Computed values

Task: estimate the PBEsol result for PtInGa [No. 216].
Answer: density of states within about 0.4 eV of the Fermi energy 0.454 states/eV per atom

Q: What does PBE+D3(BJ) give for a neutral Pb interstitial (Pb_i) in Au4PbBi [No. 216] (24 atoms/cell)?
A: The density of states within about 0.4 eV of the Fermi energy is 0.305 states/eV per atom.

Task: estimate the optB88-vdW result for ordered NbS1.5Te0.5 [No. 156] (remark: doubtful).
Answer: density of states within about 0.4 eV of the Fermi energy 0.758 states/eV per atom

Task: estimate the PBEsol result for Ga incorporated on the Si sublattice (Ga_Si) (next to 1 Nb, 9 Si, 1 Ta and 3 W) in TaNbWSi6 [No. 3] (1 in every 24 substituted).
Answer: density of states within about 0.4 eV of the Fermi energy 0.309 states/eV per atom

Q: What does PBEsol give for Ru substituting for Fe in FeNiAs4 [R-3m] (1 in 4)?
A: The density of states within about 0.4 eV of the Fermi energy is 0.556 states/eV per atom.

Q: What does PBEsol give for TaZrCN [P3m1]?
A: The density of states within about 0.4 eV of the Fermi energy is 0.611 states/eV per atom.

Task: estimate the PBEsol result for TiVGe2Si2 [No. 22].
Answer: density of states within about 0.4 eV of the Fermi energy 0.388 states/eV per atom

Q: What does PBE give for ordered Ta0.75Nb0.25 [No. 225]?
A: The density of states within about 0.4 eV of the Fermi energy is 1.341 states/eV per atom, the G_VRH is 62.99 GPa, the Hill-averaged Young's modulus is 170.3 GPa, the max. Γ phonon freq. (computed cell) is 183.8 cm^-1, the ΔE_mix vs. Im-3m Ta and Im-3m Nb is 0.005 meV/atom and the Poisson's ratio (Voigt–Reuss–Hill average) is 0.352.

Q: What does LDA (VWN) give for Co incorporated on the Ni sublattice (Co_Ni) (site 1 of 5) in Fe3PtNi8 [No. 47] (dopant: Co, 12.5%)?
A: The density of states within about 0.4 eV of the Fermi energy is 0.915 states/eV per atom, the DOS spin polarization near EF is -47.98 %, the net spin magnetization integrated over the cell is 14.43 Bohr magnetons and the maximum site-projected spin moment is 2.813 Bohr magnetons.

Q: What does r²SCAN give for A15 Nb3Sn [No. 223] (remark: doubtful)?
A: The density of states within about 0.4 eV of the Fermi energy is 1.006 states/eV per atom.

Q: What does r²SCAN give for gamma-Ni?
A: The density of states within about 0.4 eV of the Fermi energy is 1.173 states/eV per atom, the DOS spin polarization near EF is -77.43 % and the maximum site-projected spin moment is 0.835 Bohr magnetons.
Measurements on it find an ordered moment of 0.62 μB (for Ni, neutron scattering).

Q: What does r²SCAN give for neutral H at an interstitial site (H_i) in W2C [No. 162] (27 atoms/cell)?
A: The density of states within about 0.4 eV of the Fermi energy is 0.517 states/eV per atom.

Q: What does PBE give for Li2InGa2As [No. 156]?
A: The density of states within about 0.4 eV of the Fermi energy is 0.253 states/eV per atom.

Task: estimate the PBE+D3(BJ) result for Bi incorporated on the Se sublattice (Bi_Se) in TaWS2Se2 [No. 187] (1 in every 8 substituted) (remark: doubtful).
Answer: density of states within about 0.4 eV of the Fermi energy 0.468 states/eV per atom

Q: What does r²SCAN give for S incorporated on the C sublattice (S_C) (site 2 of 2) in Ta3Nb3C2N [No. 143] (dopant: S, 25%)?
A: The density of states within about 0.4 eV of the Fermi energy is 0.352 states/eV per atom.

Q: What does PBEsol give for ordered TaW1.5Mo0.5 [No. 35]?
A: The density of states within about 0.4 eV of the Fermi energy is 0.554 states/eV per atom.

Q: What does r2SCAN+SOC give for a neutral Pt antisite on the Ag site (Pt_Ag) in PtAgCu3 [No. 160] (35 atoms/cell)?
A: The density of states within about 0.4 eV of the Fermi energy is 0.359 states/eV per atom.

Task: estimate the RPBE result for ordered Hf0.5Zr0.5W2 [No. 216].
Answer: density of states within about 0.4 eV of the Fermi energy 0.466 states/eV per atom

Task: estimate the PW91 result for BaMg2Pb2 [No. 129] (remark: doubtful).
Answer: density of states within about 0.4 eV of the Fermi energy 0.249 states/eV per atom

Q: What does PBE give for Cr incorporated on the Fe sublattice (Cr_Fe) in BaFe2Al9 [No. 191] (1 in every 4 substituted)?
A: The density of states within about 0.4 eV of the Fermi energy is 0.521 states/eV per atom, the DOS spin polarization near EF is -19.44 %, the net spin magnetization integrated over the cell is 3.213 Bohr magnetons and the maximum site-projected spin moment is 1.617 Bohr magnetons.

Q: What does PBE give for Ag incorporated on the Ti sublattice (Ag_Ti) (site 1 of 3) in TaTi3Si4 [No. 47] (1 in every 12 substituted)?
A: The density of states within about 0.4 eV of the Fermi energy is 0.586 states/eV per atom.

Task: estimate the PBE result for a neutral Mo antisite on the Si site (Mo_Si) in A15 Mo3Si [No. 223] (32 atoms/cell).
Answer: density of states within about 0.4 eV of the Fermi energy 0.594 states/eV per atom

Task: estimate the PBEsol result for fcc Au (remark: doubtful: the k-mesh, or the interpolation on it, may be too coarse).
Answer: density of states within about 0.4 eV of the Fermi energy 0.259 states/eV per atom

Q: What does optB86b-vdW give for Ge incorporated on the Al sublattice (Ge_Al) in WAl12 [No. 204] (1 in every 24 substituted)?
A: The density of states within about 0.4 eV of the Fermi energy is 0.309 states/eV per atom.

Task: estimate the r2SCAN+rVV10 result for Fe5CoRhPd3 [P4mm].
Answer: density of states within about 0.4 eV of the Fermi energy 0.666 states/eV per atom, DOS spin polarization near EF -57.45 % and maximum site-projected spin moment 3.339 Bohr magnetons

Task: estimate the GFN1-xTB (tight binding) result for a neutral C vacancy (site 1 of 3) in GeSi3C3Sn [P3m1] (32-atom cell).
Answer: density of states within about 0.4 eV of the Fermi energy 0.136 states/eV per atom

Q: What does PBEsol give for C substituting for N in Al2NP [R-3m] (1 in 7)?
A: The density of states within about 0.4 eV of the Fermi energy is 0.176 states/eV per atom.

Q: What does PBEsol give for TaTiO4 [No. 65]?
A: The density of states within about 0.4 eV of the Fermi energy is 0.492 states/eV per atom, the DOS spin polarization near EF is 39.83 % and the maximum site-projected spin moment is 0.397 Bohr magnetons.

Q: What does RPBE give for Ti3Co2Si3 [Cmcm]?
A: The density of states within about 0.4 eV of the Fermi energy is 0.808 states/eV per atom.

Q: What does PBEsol give for HfNbZr2Ti2N6 [No. 38]?
A: The density of states within about 0.4 eV of the Fermi energy is 0.391 states/eV per atom and the alloy formation enthalpy from the I4mm parent compounds HfZrTiN3 and NbZrTiN3 is 2.195 meV/atom.

Task: estimate the PBEsol result for Cu incorporated on the Ni sublattice (Cu_Ni) in α-NiS (dopant: Cu, 5.56%).
Answer: density of states within about 0.4 eV of the Fermi energy 0.698 states/eV per atom

Q: What does WC give for C54-TiSi2?
A: The density of states within about 0.4 eV of the Fermi energy is 0.362 states/eV per atom.